DFT results

BLYP gives rhombohedral rubidium metaborate (space group #167) a cell volume per atom of 17.8 A^3/atom. When it is measured, the volume is 16.12 Å³/atom (293 K, diffraction).
r2SCAN0 predicts that Ti3O5(OH)2 (space group C2/m) has a cell volume per atom of 11.5 A^3/atom. Experiment gives Ti3O5(OH)2 (C2/m) a volume of 11.31 Å³/atom (300 K, diffraction).
RPBE predicts that hexagonal iridium trisilicide (space group #186) has a cell volume per atom of 16.1 A^3/atom. Measurements on it find a volume of 13.57 Å³/atom (diffraction).
PBEsol gives monoclinic Na2Zn3(SeO3)4 (space group #15) a cell volume per atom of 14.3 A^3/atom. In the lab, it shows a volume of 14.16 Å³/atom (293 K, diffraction).